Simulation summary

| compound | symmetry | case | functional | remark | result | observed |
|---|---|---|---|---|---|---|
| barium tin tetrafluoride | #129 | nanosheet, 2 layers thick | PBE0@PBE | - | calculated smallest direct gap 5.167 eV | - |
| Ta$_2$NbC$_3$ | #71 | (001) surface, 9.4 Å thick | PBEsol | - | surface energy 3.68 J/m² | - |
| YHg | #221 | (110) surface, 15.6 Å thick | r2SCAN | - | mean distance to the nearest neighbour 3.182 Å; distance between the film's outermost nuclei 13.07 Å; shortest distance between two atoms 3.173 Å | - |
| InGa$_3$PBi$_3$ | #160 | - | PET-OMAD-S (machine-learned potential) | - | elastic constant C44 16.37 GPa; highest zone-centre vibration of the computed cell 286.4 cm⁻¹; Poisson's ratio (Hill average) 0.326; longitudinal speed of sound in a polycrystal 3.162 km/s; transverse speed of sound in a polycrystal 1.608 km/s; elastic Debye temperature 173.1 K | - |
| SnGeSe$_4$ | #12 | - | PBE+D3 | doubtful: it includes the strain energy of another functional's geometry | formation energy -0.25 eV per atom | - |
| HgTe | F-43m | (110) surface, 6.9 Å film | r2SCAN | - | calculated smallest direct gap 0.980 eV | bulk HgTe (F-43m): band gap 0 eV (a semimetal, at an unstated temperature) |
| MgO | F-43m | - | PBE | - | calculated band gap 3.61 eV | MgO (Fm-3m): band gap 7.7 eV (approximate) |
| CsLiCl$_2$ | #129 | - | PBEsol | - | mean electronic relative permittivity 2.753; long-wavelength refractive index (mean over directions) 1.659; birefringence (extraordinary less ordinary index) -0.023 | - |
| hexagonal diamond Sn | P63/mmc | (10-10) surface, 4.0 Å film, hydrogen-capped | PBE+D3 | - | electron affinity 3.59 eV | - |
| SnGe7Si2 | Cm | neutral Ge-on-Si antisite (next to 3 Ge and 1 Sn), 40-atom cell, from the pure elements | PET-MAD-S 1.6 (machine-learned potential) | - | formation energy -0.13 eV | - |
| Zr$_4$Al$_3$ | #65 | neutral antisite zirconium on the aluminum sublattice, Al-rich environment, 28 atoms per supercell | LDA | doubtful: it includes the strain energy of another functional's geometry | formation energy 2.64 eV | - |
| InGaSe$_2$ | #164 | nanosheet, number of layers: 1 | PBE+D3(BJ) | doubtful | ionization potential 6.05 eV | - |
| CoPtAl2 | P4/mmm | - | PBE | - | volume 13.2 Å³ per atom | - |
| CoWP | #62 | (001) surface, 13.4 Å thick | PBEsol | - | surface energy 2.83 J/m² | - |
| NbSnS$_2$Se$_2$ | #8 | nanosheet, number of layers: 1 | PBE+D3(BJ) | - | cleavage energy 0.43 J/m² | - |
| Zr$_3$Al | - | thin (0001)-oriented layer, approximately 10 Å thick, with Hf on the outermost Zr sites | LDA | - | work function 4.39 eV | - |
| altaite (lead(II) telluride) | - | (001) surface, 13.1 Å thick | PBE | - | electron affinity 3.53 eV | PbTe (Fm-3m): electron affinity 4.6 eV (photoemission) |
| copper iron tin sulfide | #42 | antimony atom occupying a tin lattice site, site fraction 1/4 | PBE | - | lattice constant a 7.763 Å; lattice constant b 7.769 Å; lattice constant c 10.71 Å; mean distance from the doped site to its 4 nearest neighbours 2.594 Å; change in volume per atom 0.694 % | - |
| Li₃AgPCl | R3m | (11-20) slab, 3.5 Å slab | WC | - | ionization potential 3.34 eV | - |
| Ti$_2$GaAs$_3$ | #187 | (11$\bar{2}$0) surface, 3.6 Å thick | PBE | - | surface energy 0.69 J/m² | - |
| MnGaGe | #129 | - | LDA | - | net magnetic moment 0.57 μB per atom | saturation moment per atom 0.553 μB (Cu2Sb type) |
| Rh$_2$Cu | #140 | (101) surface, 3.7 Å thick | PBE | - | work function 4.77 eV | - |
| Ni$_2$In$_3$ | - | thin (0001)-oriented layer, approximately 10 Å thick, with Au on the outermost In sites | PBEsol | - | calculated band gap 0.00 eV | - |
| wurtzite cadmium(II) sulfide | - | (10$\bar{1}$0) surface, 14.6 Å thick | HSE06@PBE | - | ionization potential 6.60 eV | CdS (P63mc): ionisation energy 7.26 eV (photoemission) |
| Si2CGe | Pmn21 | (110) surface, 9.2 Å film | PBEsol | - | surface energy 1.46 J/m² | - |
| AgPt | #123 | - | PBE | doubtful | density of states within about 0.4 eV of the Fermi level 0.656 states/eV per atom | - |
| InGaSc$_2$O$_6$ | #146 | - | PBE | - | formation energy -2.57 eV per atom | - |
| TaNbN$_2$ | #187 | - | PBEsol | doubtful: it includes the strain energy of another functional's geometry | formation energy -1.57 eV per atom | - |
| zinc(II) selenide | - | (110) surface, 12.2 Å thick | PBE | - | ionization potential 5.70 eV | ionisation energy 6.82 eV ((110) face) |
| zinc blende iron mononitride | #216 | (110) surface, 22.1 Å thick | r2SCAN | doubtful | work function 4.94 eV | - |
| aluminium nitride | #216 | (110) surface, 9.3 Å thick | HSE03 | - | calculated smallest direct gap 3.821 eV | AlN (F-43m): smallest direct gap 5.93 eV (film, spectroscopic ellipsometry) |
| InGaSb$_2$ | #156 | (11$\bar{2}$0) surface, 4.5 Å thick | HSE03 | - | electron affinity 3.63 eV | - |